* Ti₃Ta₅C₄ in P3m1, #156: r2SCAN (remark: doubtful: the average over energy may be far from the value at the Fermi level itself, and can even change the other way) density of states within about 0.4 eV of the Fermi energy 0.591 states/eV per atom
* CdSnO2 in P4mm, on the lattice of MgSnO2: PBE+D3(BJ) average nearest-neighbor distance 2.195 Å, avg. NN distance at the Cd site (4 neighbors) 2.244 Å
* CoRu in R-3m: PBEsol (remark: not the ground state) density of states within about 0.2 eV of the Fermi energy 1.394 states/eV per atom, mean Fermi velocity ⟨vF⟩ 4.039 10⁵ m/s
* Ni₃Cu₃Sn₂ in Amm2, #38, -4.5% (001) biaxial strain, out-of-plane dimension fixed: PBE computed band gap 0.00 eV
* YSc₂GaN₄ in I4/mmm, #139: PBEsol mean atomic volume 11.7 Å³ per atom
* KSi3VO9 in P-6c2: PBE+U computed band gap on the k-point mesh, which may exceed the true gap (0 if below 0.1 eV) 1.68 eV
* TiSSe in P3m1, on the lattice of SnSSe: PBE+D3(BJ) computed band gap 0.20 eV
* MnFePtNi in P4mm, #99: PBE (remark: doubtful) net magnetization 0.00 μB per atom
* GaAlP₂ in P3m1, #156, at 2 gigapascals: MS2 me* 0.29 mₑ
* Ge2SSe, sheet, -1.2% biaxial strain in its plane: LDA (remark: doubtful) me* 0.25 mₑ
* LiYCo6O8 in R3: PBE+U a 8.261 Å, unit-cell parameter c 9.007 Å
* Hf₃ZrN₄ in Pm3̄m, #221: SevenNet-l3i5 (machine-learned potential) aggregate compressional wave velocity VP 5.902 km/s, speed of sound (shear waves, polycrystal) 3.160 km/s, Debye temperature from elastic constants 461.4 K
* C15 ZrMo2 in Fd-3m: PBEsol D_calc 8.815 g/cm3, average nearest-neighbor distance 2.815 Å, a 7.528 Å, avg. NN distance at the Mo site (6 neighbors) 2.662 Å; vs experiment: density 8605 kg/m³ (C15 Laves, polycrystal, X-ray density), a = 7.58 Å (C15)
* SiGe in R3m: Tersoff (force field) (remark: without LO-TO splitting) top zone-centre optical mode 494 1/cm; vs experiment: Si0.5Ge0.5 (diamond-type random alloy, Fd-3m): highest zone-centre phonon 490 cm⁻¹ (film, 300 K, Raman scattering)
* Pd₃Bi₂Te₂ in R3̄m, #166: PBEsol second-order elastic constant C33 151.8 GPa, second-order elastic constant C44 29.70 GPa, Poisson's ratio from the Hill-averaged bulk and shear moduli 0.341, aggregate compressional wave velocity VP 3.494 km/s, speed of sound (shear waves, polycrystal) 1.716 km/s, Debye temperature from elastic constants 203.4 K
* Ni3Pt in Imm2: MACE-MPA-0 (machine-learned potential) mean atomic volume 12.3 Å³ per atom
* B20 RuSi: PBEsol lowest optical phonon frequency at Γ (imaginary shown as negative) 163.3 1/cm
* Bi₂Te₃ in R3̄m, #166, -1.2% (0001) biaxial strain: HSE06@PBE computed direct gap Eg,dir 0.605 eV; vs experiment: unstrained Bi2Te3 (R-3m): smallest direct gap 0.18 eV
* AlN in P6₃/mmc, #194, initialized in the NiAs-type phase: HSE06@PBE computed direct gap Eg,dir 6.252 eV; vs experiment: AlN (F-43m): smallest direct gap 5.93 eV (film, spectroscopic ellipsometry)
* spinel Y₂CdS₄, +3% (001) biaxial strain: r2SCAN static relative permittivity 13.8
* Sc₂Ga₂Al₃N₇ in Cm, #8: PBEsol D_calc 5.075 g/cm3, average nearest-neighbor distance 2.030 Å, a 9.383 Å, b-axis length 4.302 Å, unit-cell parameter c 6.695 Å, conventional unit-cell parameter β 98.51 degrees
* Cu₂ClI in P4mm, #99: MACE-MPA-0+D3(BJ) (machine-learned potential) (remark: without LO-TO splitting) top zone-centre optical mode 192 1/cm
* TiV₂NbO₈ in Cmm2, #35, ε = -3% along [001], all other strain components zero: PET-OMat-S (machine-learned potential) strain energy 11.37 meV per atom, uniaxial stress (tension positive) -11.39 GPa
* RhCoPtAl₃ in P4mm, #99: PBE formation energy from the elements -0.86 eV/atom